First-principles data

crystal, space group, observed, method, modulus of rigidity (G) [GPa], Young's modulus E [GPa]
zinc tin phosphide (ZnSnP₂), Pmc2₁, -, r²SCAN+rVV10, 43, 109
α-manganese telluride, P6₃/mmc, "MnTe (F-43m): Young's modulus = 34 GPa (film, nanoindentation on the)", r²SCAN+rVV10, 27, 69
LiBaN, P42/mmc, -, r²SCAN+rVV10, 18, 47
HfMo₆S₈, P1, -, DFT (r2SCAN), 46, 120
MgIr2O6, P321, -, DFT (r2SCAN), 115, 296
MgInSe2, P4/mmm, -, DFT (r2SCAN), 28, 73
TlAl₃As₄, Pmn2₁, -, r²SCAN+rVV10, 37, 94
InSbTe₃, R3m, -, DFT (r2SCAN), 9, 22
Sr₇LaBi₆Br₂, Fm-3m, -, r²SCAN+rVV10, 13, 35
CoBeAl3, Cmcm, -, DFT (r2SCAN), 92, 221
Zr4N3, P63/mmc, -, DFT-PBEsol, 117, 294
AgRuO₄, I4₁/a, -, DFT (r2SCAN), 19, 52
Ag₆Zn₂Si, P-62m, -, DFT (r2SCAN), 37, 100
B2 HfRu, Pm-3m, -, DFT (r2SCAN), 109, 278
Sn₂SbAs₃, I4/mmm, -, r²SCAN+rVV10, 39, 100
Li₂Ca₃Ge₂Te₄Se₂, R-3m, -, r²SCAN+rVV10, 30, 74